Computed values

HSE06 run on GdLiN4Si2 in No. 82 finished: ΔH_f = -1.29 eV atom⁻¹
r2SCAN run on DyGaO3 in Pnma, (120) surface finished: surface formation energy = 1.59 J/m²
r²SCAN+rVV10 run on BaSb2Zn2 in No. 62 finished: compression modulus = 48 GPa
r²SCAN+rVV10 run on Ba2BiInSe5 in No. 62, (010) surface finished: surface formation energy = 0.44 J/m²
HSE06 run on TeO2 in Ia-3 finished: ΔH_f = -0.86 eV atom⁻¹ [observed: TeO2 (P43212): formation enthalpy = -322.7 kJ/mol (298.15 K)]
r²SCAN+rVV10 run on CsHf12In3Bi3 in R-3m finished: total magnetic moment per atom = 0.00 μB/atom
DD-r²SCANH with spin-orbit coupling run on Hf3O15Zr5 in No. 1 finished: calculated electronic band gap = 2.15 eV
r2SCAN run on Al44MgNdSi14 in No. 83 finished: ΔH_f = 0.14 eV atom⁻¹
r2SCAN run on Ag2Li3Mg3Na4Te8 in No. 1 finished: shear elastic modulus = 10 GPa, Young's modulus (Y) = 28 GPa
r2SCAN run on CaLaO7SbSn in No. 74 finished: compression modulus = 166 GPa
r2SCAN run on Pt3Tc in No. 221 finished: ΔH_f = -0.04 eV atom⁻¹
r2SCAN run on RbBa2Sr2Ca2H5S4 in I4/mmm, (110) surface finished: surface formation energy = 0.40 J/m²
the study of doping limits (r²SCAN, against HSE06's band edges) run on Ba2GeSi3 in No. 62 finished: n-type doping limit below the conduction band minimum = -0.52 eV
r²SCAN+rVV10 run on CsTa2V4Sb6 in C2/m finished: shear elastic modulus = 28 GPa, Young's modulus (Y) = 68 GPa
r2SCAN run on AlCo5Y8Zr4 in No. 71, (010) surface finished: adsorption energy of the undissociated CH4 molecule with the r²SCAN meta-GGA = -0.24 eV
r²SCAN+rVV10 run on NaCaSb in F-43m finished: compression modulus = 31 GPa